Simulation summary

* In2GaAlO6 (R3): MACE-MPA-0 (machine-learned potential) (remark: without LO-TO splitting) ω_max(Γ) 629 cm^-1
* InSc4Y3N8 (#47): PBEsol (remark: without LO-TO splitting) ω_max(Γ) 653 cm^-1
* beryllium bromide (#72): r2SCAN+D3(BJ) (remark: without LO-TO splitting) ω_max(Γ) 598 cm^-1; vs observed: highest zone-centre phonon 585 cm⁻¹ (powder, Raman spectroscopy)
* AlAuMg (#216): MACE-MPA-0 (machine-learned potential) (remark: without LO-TO splitting) ω_max(Γ) 245 cm^-1